With r²SCAN, we obtain for O4 Si1 Ti1 (P-3m1) a mass density of 1.920 g cm⁻³, a mean NN distance of 1.686 angstrom, a cell length a of 5.423 angstrom, a c-axis length of 9.501 angstrom and a Ti-site bond length averaged over the 4 nearest neighbours of 1.783 angstrom. Calculations on Mg3 O8 Zn5 (P3m1) (P3m1 atomic arrangement with 38% mixed pairs) with MACE-MPA-0+D3(BJ) (machine-learned potential) yield a volume per atom of 12.0 Å^3/atom. With PBEsol, we obtain for Mg2 Se1 Te3 Zn2 (Pm) (under biaxial strain of +1% in the (001) plane) a distance from Se to its farthest first-shell neighbor of 2.606 angstrom and an εzz (z normal to the (001) plane) of -0.697 %. Calculations on As1 Cu1 Fe1 Sb1 (P3m1) with PET-OMat-S (machine-learned potential) yield a volume per atom of 16.9 Å^3/atom. Calculations on Al1 Cr4 Cu1 S8 (F-43m) (under biaxial strain of -0.5% in the (111) plane) with PBE (remark: doubtful: the gap is so narrow that the bands may be crossed or inverted) yield a theoretical VBM–CBM gap of 0.05 eV. Calculations on fluorite CdF2 (Fm-3m) (at the lattice parameters of CaF2) with GW (G₀W₀@PBE) yield a theoretical VBM–CBM gap of 5.09 eV. In the lab, unstrained CdF2 (Fm-3m) shows a band gap of 8.0 eV (approximate). With rev-vdW-DF2, we obtain for Pb8 S1 Se7 (Amm2) a me* of 0.15 m₀. Calculations on Br6 Cs2 Ga1 Li1 (P4/mmm) with PBEsol yield a volume per atom of 30.7 Å^3/atom. With PBEsol, we obtain for HfN (F-43m) (at 5 GPa) a volume per atom of 14.0 Å^3/atom. Measurements on HfN (Fm-3m) at ambient pressure find a volume of 11.53 Å³/atom (diffraction). Calculations on Ag2 Mo5 (Fmmm) (under biaxial strain of -1.5% in the (001) plane) with r²SCAN yield a theoretical VBM–CBM gap of 0.00 eV. With rSCAN, we obtain for C2 Nb1 Ta1 (P3m1) (at the lattice parameters of TaNbN2) a theoretical VBM–CBM gap of 0.00 eV. With HSE06+D3(BJ), we obtain for Al1 As3 Ga2 (P3m1) a theoretical minimum vertical band gap of 1.392 eV. Calculations on Mg5Se4Te (Imm2) with PBEsol yield a mass density of 3.417 g cm⁻³, a mean NN distance of 2.590 angstrom, a cell length a of 4.271 angstrom, a unit cell dimension b of 21.39 angstrom, a c-axis length of 6.010 angstrom and a Mg-site bond length averaged over the 4 nearest neighbours of 2.615 angstrom. With PBEsol+D3, we obtain for rocksalt CsF (under biaxial strain of +1% in the (001) plane) a lowest Γ-point phonon frequency excluding acoustic modes (imaginary reported as negative) of 120.4 cm-1. With revTPSS, we obtain for K1 Lu1 S2 (R-3m) a me* of 0.46 m₀. Calculations on Al2 Ga1 In1 N4 (Cm) (under biaxial strain of +1.6% in the (001) plane) with PBE yield a distance from Al to its farthest first-shell neighbor of 1.999 angstrom and an εzz (z normal to the (001) plane) of -1.222 %. Calculations on SnSiGe2 (P-4m2) with MACE-MPA-0 (machine-learned potential) yield a ΔEf of 0.07 eV atom⁻¹. With PBEsol, we obtain for Sn1 Ti6 Zn1 (P-6m2) a lowest Γ-point phonon frequency excluding acoustic modes (imaginary reported as negative) of 111.5 cm-1. Calculations on Co1 Ni1 Si4 (P4/mmm) (at 6 GPa) with CHGNet 0.3.0 (machine-learned potential) yield a volume per atom of 12.5 Å^3/atom. With PBE, we obtain for N2 Nb1 Ta1 (P-6m2) (P-6m2 atomic arrangement with 25% mixed pairs) an average DOS within approximately ±0.4 eV of the Fermi level of 0.092 states/eV per atom. With PBEsol, we obtain for Co1 Fe2 Pd1 (P4/mmm) a magnetic moment of 1.92 μB per atom. With WC, we obtain for cubic perovskite LaFeO3 an average DOS within approximately ±0.2 eV of the Fermi level of 0.491 states/eV per atom, a spin polarisation near the Fermi level of -58.23 % and a largest on-site spin moment of 2.514 Bohr magnetons. Measurements on LaFeO3 (Pnma) find an ordered moment of 3.77 μB (powder, for Fe, time-of-flight neutron diffraction). With HSE06@PBE, we obtain for Cd2 Ge1 O6 Sn1 (R3) a theoretical minimum vertical band gap of 3.157 eV. With LDA, we obtain for Nb1 O4 Sc1 (P-4m2) a ΔEf of -3.41 eV atom⁻¹.